| crystal | space group | observed | functional | result |
|---|---|---|---|---|
| GaGeO₃ | P3̄1m | - | the study of doping limits (r2SCAN, against HSE06's band edges) | p-type pinning energy relative to the VBM 2.26 eV |
| Au2PbP2 | Cmcm | - | r²SCAN | calculated band gap 0.00 eV |
| Ca6RuO7(OH) | I4mm | - | r²SCAN | maximum local magnetic moment 0.64 μ_B; saturation magnetization 0.00 T; energy gain of the FM state over the most stable alternative spin configuration -2.9 meV per magnetic atom |
| As₃LaZn₃ | Pnma | volume = 21.41 Å³/atom (296 K, diffraction) | r²SCAN | mean atomic volume 21.4 Å³ per atom |